Simulation summary

According to r2SCAN, GaCo2Nd2 in Immm has a formation enthalpy of -0.22 eV per atom. According to r2SCAN+rVV10, HoRbP2O7 in P21/c has a formation enthalpy of -2.96 eV per atom. According to r2SCAN, Sr3In2P4 in Pnnm has a formation enthalpy of -1.02 eV per atom. At the r2SCAN level, Al3ZrSc12 in P4/mmm shows a formation enthalpy of -0.17 eV per atom. At the r2SCAN level, SnLa2CaO6 in R-3 shows a formation enthalpy of -3.09 eV per atom. According to r2SCAN+rVV10, Co2NbGa in Fm-3m has a formation enthalpy of -0.36 eV per atom. At the r2SCAN+rVV10 level, Ta4Sr3O12 in Im-3 shows a formation enthalpy of -3.27 eV per atom. According to r2SCAN+rVV10, PdCa3N in Pm-3m has a formation enthalpy of -0.76 eV per atom. At the r2SCAN+U level, langasite TaFe3Ba3Si2O14 shows a formation enthalpy of -2.82 eV per atom. At the r2SCAN+rVV10 level, KNaO in P4/nmm shows a formation enthalpy of -1.30 eV per atom. At the r2SCAN+rVV10 level, Y5PS4 in I4/m shows a formation enthalpy of -2.26 eV per atom. At the r2SCAN level, Pt5MnSi in P4/mmm shows a formation enthalpy of -0.63 eV per atom. At the r2SCAN level, Nb5S2 in I4/mmm shows a formation enthalpy of -0.66 eV per atom. At the r2SCAN level, MoNb2 in I4/mmm shows a formation enthalpy of -0.10 eV per atom. At the r2SCAN+rVV10 level, Ag2Ga in P-62m shows a formation enthalpy of -0.02 eV per atom. At the PBEsol level, Ir3V in Pm-3m shows a formation enthalpy of -0.49 eV per atom. According to HSE06+D3, ordered NaIn0.5Al0.5Te2 in I-4 has a formation enthalpy of -0.70 eV per atom. At the HSE06 level, Ba3Ti3O6(BO3)2 in P-62m shows a formation enthalpy of -3.07 eV per atom. According to r2SCAN, In4PdLa in Cmcm has a formation enthalpy of -0.64 eV per atom. At the PBEsol level, MoGe2 in P6222 shows a formation enthalpy of -0.20 eV per atom. According to r2SCAN, Hg3ZnSe4 in I-42m has a formation enthalpy of -0.40 eV per atom. At the r2SCAN level, AlCu3Ti in R-3m shows a formation enthalpy of -0.16 eV per atom. According to r2SCAN, Lu2Dy3Te7 in C2/m has a formation enthalpy of -1.57 eV per atom. According to HSE06+D3, ZrSnS3 in Pnma has a formation enthalpy of -1.27 eV per atom. At the r2SCAN+rVV10 level, RhSbTe in P213 shows a formation enthalpy of -0.56 eV per atom. According to r2SCAN+U, SnHf2O6 in C2/m has a formation enthalpy of -3.17 eV per atom. According to HSE06, FeLaSrO4 in I4mm has a formation enthalpy of -2.75 eV per atom. Experiment gives GdH2 (Fm-3m) a formation enthalpy of -196.2 kJ/mol. According to r2SCAN, beta-GdH2 has a formation enthalpy of -0.74 eV per atom. According to r2SCAN, Zr4RhN3 in P63/mmc has a formation enthalpy of -1.57 eV per atom. At the HSE06 level, GaBi3O6 in Cmc21 shows a formation enthalpy of -1.27 eV per atom. According to r2SCAN+rVV10, SnTl2Cl6 in Fm-3m has a formation enthalpy of -1.31 eV per atom. According to r2SCAN, RhVP in Pnma has a formation enthalpy of -0.91 eV per atom.